formula & symmetry & case & method & remark & result & experiment \\
\hline
Mg$_3$NiO$_4$ & Pm-3m, cubic & - & r²SCAN+U & - & share of the positive part of the expansion at 300 K that modes with a negative Grüneisen parameter cancel, by r2SCAN+U 0.00 %; mean linear thermal expansion at 300 K in the full quasi-harmonic approximation by r2SCAN+U 10.8 10⁻⁶/K & - \\
Y$_4$AgIn$_3$ & P4/mmm, tetragonal & - & r²SCAN & - & volume 26 Å³/atom & - \\
Y$_4$GeS$_3$ & R-3m, rhombohedral & - & r²SCAN & - & density 4.86 g/cm³; energy above competing phases 61 meV/atom; cohesive energy 5.63 eV/atom; states at Fermi level 0.26 per eV per atom & - \\
ScZr3 & P63/mmc & - & r²SCAN & - & shear modulus 46 GPa; Young's modulus 118 GPa & - \\
Ga$_2$Se$_3$ & R-3m, rhombohedral & - & HSE06+D3 & - & formation energy -0.6 eV/atom & Ga2Se3 (phase not stated): formation enthalpy = -406 kJ/mol (298 K, emf cell) \\
RhBO3 & R-3c & - & r²SCAN+rVV10 & - & bulk modulus 238 GPa & - \\
Sr4LaTe5 & I4/mmm & - & r²SCAN+rVV10 & - & width of the clear window above the lowest plasmon 0.21 eV; width of the hyperbolic range of photon energy 0.28 eV; chroma C* 11; lightness L* 48.2; redness a* 1; yellowness b* -11 & - \\
Ti2InN & P63/mmc & - & r²SCAN, with independent particles & - & film's extinction coefficient k at 365 nm 2.11; film's refractive index n at 365 nm 2.55 & - \\
Y5S6 & C2/m & - & r²SCAN+rVV10 & - & formation energy -2.4 eV/atom & - \\
CdP$_4$O$_{11}$ & P-1, triclinic & element: O, site: O3 & the Bethe-Salpeter equation for an X-ray absorption spectrum (on r²SCAN's bands) & at one of O's 22 sites & cross-section at the first peak of the O K edge by the Bethe-Salpeter equation 2.73 Mb & - \\
SbTe & P-3m1, trigonal & - & r²SCAN+D4 & - & net magnetic moment 0.0 μB/atom & - \\
Ga2TeS2 & I41md & - & HSE06 & - & computed least direct gap 3.14 eV & - \\
ScV3O9 & C2/c & - & r²SCAN+U with the gap of HSE06, with independent particles & - & film's extinction coefficient k at 365 nm 0.00; film's refractive index n at 365 nm 2.22 & - \\
K$_6$CdTe$_4$ & P6$_3$mc, hexagonal & - & r²SCAN+rVV10 & - & bulk modulus 16 GPa & - \\
YCrB$_4$ & Pbam, orthorhombic & - & r²SCAN & - & computed band gap 0.0 eV & band gap = 0.17 eV \\
Cs$_4$IrO$_5$ & I4, tetragonal & - & r²SCAN & - & largest atomic moment 1.02 μB; magnetisation 0.00 T; lead of parallel spins over the best other order -3 meV per magnetic atom & - \\
Y$_9$Al$_5$S$_{21}$ & R3, rhombohedral & - & r²SCAN & - & static dielectric constant 16 & - \\
Zr$_5$As$_2$Te$_4$ & R-3m, rhombohedral & - & r²SCAN & - & density 6.75 g/cm³; energy above competing phases 22 meV/atom; cohesive energy 5.08 eV/atom; states at Fermi level 0.28 per eV per atom & - \\
Y$_2$HgO$_4$ & C2/m, monoclinic & - & r²SCAN & - & electronic permittivity by r2SCAN 4.39 & - \\
Pd2Tl & Pnma & - & r²SCAN, Reuss's bound at 300 K & - & Reuss bulk modulus at 300 K by r2SCAN 117.0 GPa & - \\
Mg$_5$Pd$_2$ & P6$_3$/mmc, hexagonal & - & r²SCAN & - & volume 19 Å³/atom & volume = 18.86 Å³/atom (diffraction) \\
Cu$_3$CdO$_4$ & Pm-3n, cubic & - & Boltzmann equation in r²SCAN+U & - & mean width of the phonons, as a share of their frequency, in r2SCAN+U at 300 K 2.7 % & - \\
Fe$_4$RhSn & P4/mmm, tetragonal & - & r²SCAN & - & formation energy 0.1 eV/atom & - \\
Ba$_3$Ge$_2$Sb$_4$ & P2$_1$/c, monoclinic & - & r²SCAN, of the electrons alone, at long wavelengths & - & birefringence 0.337; refractive index 3.472 & - \\